DFT results

When TaMoN2 in C2/m, No. 12 (-2.4% uniaxial strain along [010], other dimensions held) is calculated with PBE, the electronic density of states near the Fermi level (within about 0.4 eV) is 0.378 states/eV per atom, the E_strain is 10.81 meV per atom and the uniaxial stress σ (positive in tension) is -13.80 GPa.
When ordered Ga0.5Al0.5P in P-4m2, No. 115 (+0.8% uniaxial strain along [100]) is calculated with GFN1-xTB (tight binding), the E_strain is 0.444 meV per atom and the uniaxial stress σ (positive in tension) is 0.800 GPa.
We ran PET-OMat-S (machine-learned potential) on Pd2Ni2SiGe3 in Pm, No. 6 (+1.5% biaxial strain in the (001) plane) and found that its E_strain is 3.157 meV per atom and its mean in-plane stress (negative in compression) is 2.300 GPa.
When ZrSn3S6Te2 in Cm (+3.6% biaxial strain in the (001) plane) is calculated with r2SCAN, the electronic density of states near the Fermi level (within about 0.4 eV) is 0.196 states/eV per atom.
We ran PBE on YAlN2 in P4/mmm, No. 123 (at 3 GPa) and found that its elastic modulus C33 is 359.4 GPa and its elastic modulus C44 is 146.5 GPa.
When MoP in P63/mmc, No. 194 is calculated with LAK, the electronic density of states near the Fermi level (within about 0.2 eV) is 0.421 states/eV per atom and the average v_F is 5.991 10⁵ m/s.
When Ga4Al4N7As in Pm, No. 6 is calculated with PBE+D3 (remark: doubtful: it includes the strain energy of another functional's geometry), the formation energy from the elements is -0.7 eV per atom.
We ran rev-vdW-DF2 on HfSi2O6 in C222, No. 21 (remark: doubtful: it includes the strain energy of another functional's geometry) and found that its formation energy from the elements is -3.1 eV per atom.
We ran r2SCAN on LiAg2Al in P4/mmm, No. 123 and found that its minimum optical phonon frequency ω_min at the Γ point (imaginary modes negative) is 91.19 1/cm.
When γ-Si3N4 in Fd-3m, No. 227 (-0.75% biaxial strain in the (001) plane) is calculated with r2SCAN, the computed minimum direct band gap is 4.008 eV. Experimentally, unstrained Si3N4 (γ, spinel, Fd-3m) has a band gap of 5.05 eV (direct).
When ZrSi5N8 in R-3m, No. 166 (on the lattice of GeSi5N8) is calculated with HSE06, the computed VBM–CBM gap is 2.9 eV.
When TiSiC2 in P63mc, No. 186 (-2% biaxial strain in the (0001) plane) is calculated with r2SCAN, the computed minimum direct band gap is 1.014 eV.
We ran revPBE on a two-dimensional (2D) nanosheet of MoTe2 and found that its electron affinity χ is 3.7 eV.
We ran SevenNet-l3i5 (machine-learned potential) on Cd3BN3 in P4/mmm, No. 123 (+2% uniaxial strain along [100]) and found that its E_strain is 1.865 meV per atom and its uniaxial stress σ (positive in tension) is 2.135 GPa.
We ran PBE on VRuO4 in Cmmm, No. 65 (on the lattice of NbRuO4) and found that its net spin moment is 0.0 Bohr magnetons per atom.
We ran LDA on ordered NbS0.5Se1.5 in P-6m2, No. 187 (+1.5% biaxial strain in the (0001) plane, other dimensions held) and found that its computed VBM–CBM gap is 0.0 eV.
We ran PBE on LaAs2FeO6 in R3m, No. 160 (remark: doubtful) and found that its effective mass of electrons is 3.31 m₀.
We ran PBEsol on ordered Al0.5Sc0.5N in C2/m, No. 12 and found that its formation energy from the elements is -1.7 eV per atom.
When MgZnSSe in R3m is calculated with RPBE, the cell volume per atom is 24 Å3/atom.
When wurtzite CdTe is calculated with LDA, the computed minimum direct band gap is 0.703 eV. As measured, CdTe (wurtzite, P63mc) has a band gap of 1.53 eV (nanostructure, micro-photoluminescence).
When GeSi7 in P-43m (-3.6% biaxial strain in the (001) plane) is calculated with GFN1-xTB (tight binding), the E_strain is 25.16 meV per atom and the mean in-plane stress (negative in compression) is -5.221 GPa.
We ran SevenNet-0 (machine-learned potential) on BaSrTi2O6 in Imm2, No. 44 and found that its formation energy from the elements is -3.2 eV per atom.
We ran PBEsol on ordered Zr0.5Ti0.5O2 in Pmn21, No. 31 (+1% uniaxial strain along [100]) and found that its computed minimum direct band gap is 3.217 eV. In the lab, unstrained Zr0.5Ti0.5O2 (alloy, Pbcn) shows a band gap of 3.65 eV (diffuse reflectance at room temperature).
We ran PBE on LuSH in P4/nmm, No. 129 and found that its crystal density is 7.960 g cm⁻³, its mean nearest-neighbour (NN) spacing is 2.437 Å, its lattice parameter a is 3.647 Å, its cell parameter along the c axis is 6.524 Å and its mean Lu-site bond distance (CN = 4) is 2.294 Å.